Simulation summary

Rb₂ScCl₅ in #123 / r2SCAN / optical dielectric constant calculated with r2SCAN 2.59
Li2WSe4 in I-42m / r2SCAN / optical dielectric constant calculated with r2SCAN 4.66
magnesium disulfate in #2 / r2SCAN / optical dielectric constant calculated with r2SCAN 2.23
NaLiSiS3 in Pna21 / r2SCAN / optical dielectric constant calculated with r2SCAN 3.87
yttrium(III) fluoride in #159 / r2SCAN / optical dielectric constant calculated with r2SCAN 2.67; vs measured: YF3 (Pnma): electronic permittivity = 2.397 (along b, 295 K, polarized infrared reflectance)
hexagonal yttrium trihydroxide in #176 / r2SCAN / optical dielectric constant calculated with r2SCAN 3.15
Rb₂NbSCl₅ in #107 / r2SCAN / optical dielectric constant calculated with r2SCAN 3.21
lutetium triiodide in #148 / r2SCAN / optical dielectric constant calculated with r2SCAN 4.06
zircon-type scandium(III) phosphate in #141 / r2SCAN / optical dielectric constant calculated with r2SCAN 3.55
RbF·2H₂O in #140 / r2SCAN / optical dielectric constant calculated with r2SCAN 2.12
KNa2Sb in Fm-3m / r2SCAN / optical dielectric constant calculated with r2SCAN 6.75
BePO2F3 in I212121 / r2SCAN / optical dielectric constant calculated with r2SCAN 1.71
Lu₂MgTiO₆ in #14 / r2SCAN / optical dielectric constant calculated with r2SCAN 4.52
BaGaSiH in #164 / r2SCAN / optical dielectric constant calculated with r2SCAN 21.47
rubidium fluoroborate in #137 / r2SCAN / optical dielectric constant calculated with r2SCAN 1.79
BaSrPdH₄ in #62 / r2SCAN / optical dielectric constant calculated with r2SCAN 6.22
dilithium carbonate in #152 / r2SCAN / optical dielectric constant calculated with r2SCAN 2.33
potassium hexabromopalladate in #225 / r2SCAN / optical dielectric constant calculated with r2SCAN 5.16
KBH4 in F-43m / r2SCAN / optical dielectric constant calculated with r2SCAN 2.06
Na5VO4(SO4) in Pc / r2SCAN / optical dielectric constant calculated with r2SCAN 2.28
Ba3SiO3 in P4/nbm / r2SCAN / optical dielectric constant calculated with r2SCAN 6.62
NaBC in #194 / r2SCAN / optical dielectric constant calculated with r2SCAN 7.79
Lu₃CuSiS₇ in #173 / r2SCAN / optical dielectric constant calculated with r2SCAN 6.97
thallium calcium bromide in #62 / r2SCAN / optical dielectric constant calculated with r2SCAN 3.69